Calculated properties

DFT-HSE06 predicts that hexagonal BaP (space group P-6m2, no. 187) has a computed min. direct gap of 1.246 eV.
DFT-HSE06 predicts that tetragonal MgHgF4 (space group P4/mmm, no. 123) has a computed min. direct gap of 4.205 eV and a median photon energy of the optical transitions of 14.24 eV.
DFT-HSE06 gives BaSnS2 (space group Pm) a computed min. direct gap of 1.323 eV. Experimentally, BaSnS2 (monoclinic, P21/c) has a band gap of 2.4 eV.
DFT-HSE06 predicts that rhombohedral Al5As4Sb (space group R3m, no. 160) has a computed min. direct gap of 1.555 eV.
DFT (LDA) predicts that rhombohedral Zr3S2Se4 (space group R3, no. 146) (under uniaxial strain of +1% in the [0001] direction) has a computed min. direct gap of 1.064 eV.
DFT-HSE06 gives trigonal Ba3Se2Te (space group P-3m1, no. 164) a computed min. direct gap of 2.802 eV.
optB86b-vdW gives α-tellurium dioxide ((110) in-plane biaxial strain of -1%) a computed min. direct gap of 3.085 eV. When unstrained TeO2 (alpha-TeO2 (paratellurite), P41212) is measured, the smallest direct gap is 3.79 eV (powder, diffuse reflectance spectroscopy).
DFT-HSE06 gives rhombohedral Al5PAs4 (space group R3m, no. 160) a computed min. direct gap of 2.879 eV.
DD-RSH-CAM gives rhombohedral SrClBr (space group R-3m, no. 166) (in the BaClBr lattice) a computed min. direct gap of 7.499 eV.
optB88-vdW gives BaSrSc2Se6 (space group Cm) a computed min. direct gap of 1.925 eV.
HSE06+D3(BJ) gives trigonal H2Mg2O3 (space group P-3m1, no. 164) a computed min. direct gap of 6.053 eV.
DFT-HSE06 gives orthorhombic Zr3N2O3 (space group Cmcm, no. 63) a computed min. direct gap of 4.205 eV.